orthorhombic YNi (#63) by PBEsol+DMFT => largest long-lived d-shell local moment in the paramagnetic state 0.042 μB, maximum equal-time d-shell moment 0.996 μB, effective mass enhancement 1.118
bismuthinite (Bi2S3) (Pnma), +0.75% biaxial strain in the (100) plane by MACE-MPA-0+D3(BJ) (machine-learned potential) => volume 24.6 Å³/atom [measured: unstrained Bi2S3 (Pnma): volume 25.36 Å³/atom (diffraction)]
SrHfO3 (Cmcm), +1.5% biaxial strain in the (010) plane by HSE06 => calculated direct gap E$_{g}$,dir 5.499 eV [measured: SrHfO3 (Pnma): band gap 6.1 eV (film, spectroscopic ellipsometry)]
NbRe2Zr (No. 123) by PBEsol+SOC => DOS within ~0.2 eV of E$_{F}$ 0.603 states/eV per atom, avg. Fermi velocity v$_{F}$ 5.167 10⁵ m/s
orthorhombic La$_{3}$P$_{2}$S (#71) by HSE06 => Debye temperature (elastic) 339.7 K
tetragonal LaNaOTe (#129) by PBEsol => elastic constant C$_{33}$ 77.61 GPa, elastic constant C$_{44}$ 26.25 GPa, ν$_{H}$ 0.270, v$_{L}$ (polycrystal) 4.133 km/s, polycrystalline shear wave velocity 2.321 km/s, Debye temperature (elastic) 269.4 K
Hg2Zn3Se4Te (R3m), -0.5% biaxial strain in the (0001) plane by PBEsol => lowest q = 0 optical phonon frequency ν$_{opt}$ (minus sign if imaginary) 18.98 1/cm
orthorhombic Y$_{2}$Cu$_{2}$Zn (#71) by PBEsol => calculated energy band gap 0.00 eV
InGa2AlSb4 (P-42m) by HSE06 => lowest q = 0 optical phonon frequency ν$_{opt}$ (minus sign if imaginary) 50.36 1/cm
tetragonal AgGa$_{2}$Ge (#123) by PBEsol (remark: without LO-TO splitting) => maximum zone-center phonon frequency (no LO-TO splitting) 152 1/cm
InGa2As3 (Pmm2) by r²SCAN => lowest q = 0 optical phonon frequency ν$_{opt}$ (minus sign if imaginary) 48.64 1/cm, lattice thermal conductivity at 300 K, averaged over x, y and z 18.46 W/mK, mean phonon thermal conductivity κ$_{ph}$ at 300 K, excluding phonon-isotope scattering 18.60 W/mK
hexagonal Ni$_{3}$Al$_{2}$Bi (#187) by PBEsol => volume 15.5 Å³/atom
rhombohedral ordered Hg$_{0.4}$Zn$_{0.6}$S$_{0.4}$Te$_{0.6}$ (#160) by PBE0+SOC => volume 27.5 Å³/atom
VNi (P21/m), +1.6% uniaxial strain along [010], other dimensions held by r²SCAN+rVV10 => DOS within ~0.2 eV of E$_{F}$ 1.175 states/eV per atom, avg. Fermi velocity v$_{F}$ 2.556 10⁵ m/s, E$_{strain}$ 3.703 meV per atom, longitudinal stress in uniaxial tension (+) or compression (−) 6.170 GPa
orthorhombic TaWRu$_{3}$ (#63) by HSE06 => volume 15.1 Å³/atom
KTlS (P3m1) by rSCAN => calculated energy band gap 1.89 eV
orthorhombic InGa$_{3}$Al$_{2}$N$_{6}$ (#25) by PBEsol => volume 11.7 Å³/atom
rhombohedral RbTlTe (#160) by PBEsol (remark: without LO-TO splitting) => maximum zone-center phonon frequency (no LO-TO splitting) 100 1/cm
orthorhombic AgNCO (#63), -0.8% biaxial strain in the (010) plane by RS-DDH => calculated energy band gap 3.99 eV [measured: unstrained AgNCO (Cmcm): optical gap 4.0 eV (optical)]
monoclinic Ba$_{4}$Pd$_{3}$PtTe$_{4}$ (#5) by HSE06 => hole effective mass m$_{h}$* harmonically averaged over directions 0.270 m_e, mixing energy relative to BaPdTe and BaPtTe in the I41md structure 0.686 meV per atom
Ti2ZnGe3 (Amm2), +2% biaxial strain in the (100) plane by PBEsol (remark: without LO-TO splitting) => maximum zone-center phonon frequency (no LO-TO splitting) 304 1/cm
hexagonal Cu$_{3}$In$_{2}$Ge (#191) by LDA => volume 16.7 Å³/atom
PtCuAl (Imm2) by optPBE-vdW => ΔH$_{f}$ -0.59 eV/atom
trigonal MnNiPdO$_{6}$ (#149) by SCAN+rVV10 => ΔH$_{f}$ -1.20 eV/atom